First-principles data

Q: What does DFT (PBEsol) give for Ni5SiAs (P4/mmm)?
A: The DOS within ~0.2 eV of E$_{F}$ is 0.558 states/eV per atom.

Q: What does DFT-LDA give for MgZn2Cl6 (C2/m)?
A: The calculated minimum vertical band gap is 4.416 eV.

Q: What does HSE06 hybrid DFT give for tetragonal LuGe$_{2}$TaO$_{8}$ (I$\bar{4}$, No. 82) (at the lattice parameters of ScGe$_{2}$TaO$_{8}$)?
A: The calculated minimum vertical band gap is 5.353 eV.

In the lab, Ti0.5Si0.5O2 (alloy) shows a static permittivity of 23 (sol-gel film calcined at 600 C, 0.5 kHz to 13 MHz, approximate).
Task: estimate the DFT (PBEsol) result for orthorhombic TiSiO$_{4}$ (Pmc2$_{1}$, No. 26).
Answer: ε$_{s}$ 10.4

Task: estimate the HISS+SOC result for NbMo2 (Cmcm) (at 6 GPa).
Answer: calculated bandgap 0.00 eV

Q: What does DFT (PBEsol) give for rhombohedral Ru$_{2}$CO (R3m, No. 160)?
A: The volume is 10.5 A^3/atom.

Task: estimate the HSE12+SOC result for tetragonal Hf$_{2}$Sn (I4/mcm, No. 140).
Answer: DOS within ~0.2 eV of E$_{F}$ 0.308 states/eV per atom

Task: estimate the SevenNet-0 (machine-learned potential) result for orthorhombic Mg$_{2}$CdPd$_{3}$Zn$_{2}$ (Immm, No. 71).
Answer: lowest zone-center optical phonon frequency (negative if imaginary) 46.14 cm⁻¹

Experimentally, CuGaS2 (I-42d) has a density of 4.45 g/cm³ (single crystal) and a = 5.34, c = 10.47 Å (experimental value quoted from Hahn et al.).
Task: estimate the HSE06 hybrid DFT result for chalcopyrite CuGaS$_{2}$ (I$\bar{4}$2d, No. 122).
Answer: density ρ 4.324 g/cc, average nearest-neighbour interatomic distance 2.301 Å, lattice parameter along the a axis 5.365 Å, lattice parameter c 10.53 Å and Cu-site bond length averaged over the 4 nearest neighbours 2.326 Å

Task: estimate the r2SCAN+D3(BJ)-ATM result for rhombohedral Li$_{7}$TaO$_{6}$ (R3, No. 146) (uniaxial [0001] strain of -1.2%).
Answer: relative permittivity ε$_{r}$ (electronic contribution, averaged over directions) 3.237, n$_{∞}$ (orientational average) 1.799 and birefringence Δn (n$_{e}$ − n$_{o}$) 0.030

Q: What does HSE06 hybrid DFT give for tetragonal AlHf$_{4}$N$_{4}$ (I4/m, No. 87) (at the lattice parameters of ScHf$_{4}$N$_{4}$)?
A: The DOS within ~0.2 eV of E$_{F}$ is 0.238 states/eV per atom.

Q: What does DFT (PBEsol) give for SrGdZn2Ga2 (P-3m1)?
A: The DOS within ~0.2 eV of E$_{F}$ is 0.398 states/eV per atom, the spin polarisation near the Fermi level is -3.34 %, the arithmetic mean of the Voigt and Reuss shear moduli is 39.88 GPa, the Young's modulus E in the Hill approximation is 96.51 GPa, the C11 is 141.5 GPa and the C12 is 22.66 GPa.

Q: What does DFT (PBEsol) give for rhombohedral V$_{2}$PtC (R3m, No. 160)?
A: The C13 is 173.2 GPa, the C33 is 489.4 GPa, the C44 is 118.3 GPa, the Poisson's ratio from the Hill-averaged bulk and shear moduli is 0.291, the longitudinal sound speed in the polycrystalline material is 6.241 km s⁻¹ and the isotropic aggregate V$_{S}$ is 3.385 km s⁻¹.

Task: estimate the HSE06 hybrid DFT result for orthorhombic Fe$_{3}$Cd (Cmmm, No. 65).
Answer: calculated bandgap 0.00 eV

Task: estimate the r2SCAN meta-GGA result for monoclinic InAl$_{3}$SbAs$_{3}$ (Pm, No. 6).
Answer: heat of formation -0.46 eV/atom

Task: estimate the SOGGA result for tetragonal Ti$_{2}$CoGa$_{3}$ (P4/mmm, No. 123).
Answer: calculated bandgap 0.00 eV